Calculated properties

Compound	Space group	System	Theory	Remark	Result	experiment
V$_{2}$MoIr	No. 225	-	optB86b-vdW	-	lowest optical phonon frequency at Γ (imaginary shown as negative) 139.3 1/cm	-
HfPt5Al4	P4/mmm	-	DFT-PBEsol	-	V/N 15 Å³/atom	-
KTaO3	Pm-3m	+2.4% shear strain between [001] and [110]	HSEsol	-	theoretical lowest direct bandgap 4.097 eV; energy relative to the unstrained structure 2.459 meV/atom; τ$_{shear}$ 2.643 GPa	unstrained KTaO3 (Pm-3m): smallest direct gap = 4.15 eV (295 K, spectroscopic ellipsometry)
Zn2AlBiO6	R3	-	RS-DDH+SOC	-	theoretical lowest direct bandgap 2.980 eV	-
NaSbW$_{2}$O$_{8}$	No. 82	-	MS-B86bl	-	electron band mass 1.04 m₀	-
K$_{2}$NaOI	No. 123	-	SevenNet-l3i5 (machine-learned potential)	-	lowest optical phonon frequency at Γ (imaginary shown as negative) 43.86 1/cm	-
NbRhGe	F-43m	-	DFT (LDA)	-	electron band mass 0.18 m₀	-
RbLaS2	P-3m1	-	DFT-PBEsol	without LO-TO splitting	top zone-centre optical mode 240 1/cm	-
Hf$_{2}$TaSe$_{4}$Te$_{2}$	No. 156	-	r2SCAN+rVV10	-	V/N 26 Å³/atom	-
BaIn2	P6/mmm	-	DFT-HSE06	-	stiffness matrix element C13 14.73 GPa; stiffness matrix element C33 39.58 GPa; stiffness matrix element C44 18.19 GPa; ν (Hill average) 0.222; longitudinal sound speed in the polycrystalline material 3.272 km/s; isotropic aggregate V$_{S}$ 1.956 km/s	-
Ca$_{2}$Pd$_{3}$Cu	No. 166	-	MACE-MPA-0 (machine-learned potential)	-	lowest optical phonon frequency at Γ (imaginary shown as negative) 72.49 1/cm	-
Mo2InC	P-6m2	-	DFT-r2SCAN	-	V/N 14 Å³/atom	-
Mo$_{2}$O$_{2}$Br$_{7}$Cl	No. 1	-	r2SCAN+rVV10	doubtful	m$_{h}$* (harmonic average over directions) 2.297 m₀	-
Mg$_{2}$V$_{3}$O$_{8}$	No. 186	-	PBEsol+DMFT	-	maximum dynamically screened moment of a d shell in the paramagnetic state 0.719 Bohr magnetons; largest equal-time local magnetic moment of any d shell 1.585 Bohr magnetons; quasiparticle mass renormalization 2.299	-
Lu$_{2}$Al$_{2}$GaN$_{5}$	No. 166	uniaxially strained by -1.2% along [1$\bar{1}$00]	PET-OMAD-S (machine-learned potential)	-	V/N 10 Å³/atom	-
ScTiIrGa	No. 99	-	MACE-MPA-0 (machine-learned potential)	-	ΔH$_{f}$ -0.7 eV/atom	-
HgB2C8P8	P-3m1	-	r2SCAN+D3(BJ)	without LO-TO splitting	top zone-centre optical mode 1451 1/cm	-
W$_{2}$MoS$_{6}$	No. 8	biaxially strained by +2.4% in the (001) plane	rVV10	-	V/N 19 Å³/atom	-
Al8P5Sb3	Pm	+2.25% biaxial strain in the (010) plane, other dimensions held	B1WC	-	theoretical lowest direct bandgap 1.257 eV	-
MgRh$_{2}$In	No. 166	-	DFT-r2SCAN	-	density of states N(E) averaged over approximately E$_{F}$ ± 0.4 eV 0.342 states/eV per atom; maximum phonon frequency at Γ (simulation cell) 283.1 1/cm	-
Au$_{7}$Sn	No. 225	-	DFT-HSE06	-	density of states N(E) averaged over approximately E$_{F}$ ± 0.2 eV 0.269 states/eV per atom	-
TiRuNiAl	F-43m	-	DFT (LDA)	-	ΔH$_{f}$ -0.7 eV/atom	-
LaLuFe2O6	R32	-	HSE12s	-	theoretical E$_{gap}$ 3.1 eV	-
kesterite Cu2ZnSnSe4	I-4	-3% uniaxial strain along [001]	DFT-r2SCAN	-	energy relative to the unstrained structure 2.893 meV/atom; uniaxial stress σ (positive in tension) -1.294 GPa	-
LiAs$_{3}$O$_{8}$	No. 12	-	DFT-r2SCAN	-	ΔH$_{f}$ -1.4 eV/atom	-
Hf3RuCd2	P4/mmm	-	vdW-DF	-	V/N 21 Å³/atom	-
Rh5Sn3	Cmmm	-	DFT-r2SCAN	-	V/N 16 Å³/atom	-
Rb$_{2}$LiAlCl$_{6}$	No. 225	-	MACE-MPA-0 (machine-learned potential)	-	longitudinal sound speed in the polycrystalline material 3.829 km/s; isotropic aggregate V$_{S}$ 2.074 km/s; Debye temperature (elastic) 235.7 K	-
ZnAl$_{3}$	No. 187	-	BEEF-vdW	-	ΔH$_{f}$ 0.0 eV/atom	-
delta′-Ti$_{2}$N	No. 141	-	rSCAN	-	theoretical E$_{gap}$ 0.0 eV	-
BaZnMgTe$_{3}$	No. 63	-	DFT-r2SCAN	-	V/N 31 Å³/atom	-
ReRhCoSi	F-43m	-	r2SCAN+rVV10	-	magnetic moment per atom 1.1 μ_B/atom	-